PET-MAD-S 1.6 (machine-learned potential) gives rhombohedral BaBiO3 in R-3 (+2.25% biaxial strain in the (11-20) plane) (remark: doubtful: the cells may differ in a second way, such as a distortion that only some of them made, so their differences needn't come from the stated change; without LO-TO splitting) a highest Γ-point phonon frequency of 525 cm⁻¹. In experiments on unstrained BaBiO3 (monoclinic distorted perovskite, C2/m), the highest zone-centre phonon is 570 cm⁻¹ (Raman scattering).
MACE-MPA-0 (machine-learned potential) gives AlCuIrMg in #216 (remark: without LO-TO splitting) a highest Γ-point phonon frequency of 319 cm⁻¹.
r2SCAN gives Tl4SbBi3 in #215 (remark: without LO-TO splitting) a highest Γ-point phonon frequency of 129 cm⁻¹.
r²SCAN+D3(BJ) gives GaInSe2Te in #8 (-2.25% biaxial (001) strain at constant perpendicular cell length) (remark: without LO-TO splitting) a highest Γ-point phonon frequency of 306 cm⁻¹.